DFT (PBEsol) run on Rb2NaCaF6 in Fm-3m finished: volume = 17 A^3/atom
HSE06 hybrid DFT run on Cs2KAuF6 in Fm-3m finished: volume = 21 A^3/atom
BEEF-vdW run on ZrMoCN in P-6 finished: volume = 12 A^3/atom
r2SCAN meta-GGA run on ScInAl2N4 in Cm finished: volume = 10 A^3/atom
optB86b-vdW run on delafossite AgInO2 in R-3m, +1.2% uniaxial strain along [1-100] finished: volume = 15 A^3/atom; vs experimental value: unstrained AgInO2 (R-3m): volume = 14.63 Å³/atom (diffraction)
DFT-LDA run on CuPb2As3 in Cc, +1.5% biaxial strain in the (010) plane finished: volume = 27 A^3/atom
PET-OMat-S (machine-learned potential) run on BaMg2Cu2 in I4/mmm, +0.75% uniaxial strain along [001] finished: volume = 24 A^3/atom
r2SCAN meta-GGA run on NaLiTa2S4 in P-3m1, -1.5% biaxial strain in the (0001) plane finished: volume = 16 A^3/atom